{"formula": "LiSrBi", "sg": "P6₃/mmc, No. 194", "xc": "the RPA on formation and cohesion (on PBEsol's orbitals)", "compound formation energy from RPA total energies [eV/atom]": -0.96, "RPA atomization energy per atom [eV/atom]": 2.79}
{"formula": "Co2PdPt2", "sg": "P4/mmm", "xc": "r2SCAN meta-GGA", "mean atomic volume [Å³/atom]": 13.7}
{"formula": "Cs2HgCl4", "sg": "Ama2", "xc": "r²SCAN+rVV10", "mean atomic volume [Å³/atom]": 37.3, "experiment": "Cs2HgCl4 (Pnma): volume = 35.14 Å³/atom (diffraction)"}
{"formula": "Mn₆GaAlC₂", "sg": "P4/mmm, No. 123", "xc": "r2SCAN meta-GGA", "maximum local moment m_max [μ_B]": 2.96, "J_s [T]": 0.00, "modulus of the electron spin polarization P(E_F) [%]": 0.0, "lowest energy among non-FM spin configurations, referenced to FM [meV per magnetic atom]": -49}
{"formula": "CuB₉N₉I", "sg": "P6̄, No. 174", "xc": "HSE06 hybrid DFT", "computed band gap [eV]": 3.04}
{"formula": "Ba2LaPuO6", "sg": "P21/c", "xc": "r2SCAN meta-GGA", "maximum local moment m_max [μ_B]": 2.76, "J_s [T]": 0.00, "lowest energy among non-FM spin configurations, referenced to FM [meV per magnetic atom]": -2}
{"formula": "Mg₇Bi₄Te", "sg": "R3̄m, No. 166", "xc": "HSE06 hybrid DFT", "computed smallest valence-to-conduction band separation at the same k-point [eV]": 0.76}
{"formula": "Cs2LiYF6", "sg": "Fm-3m", "xc": "an optimally tuned hybrid (PBE-based)", "tuned short-range Fock exchange fraction α [%]": 42.2, "WF spread Ω for the orbital used to tune the hybrid [Å²]": 1.55}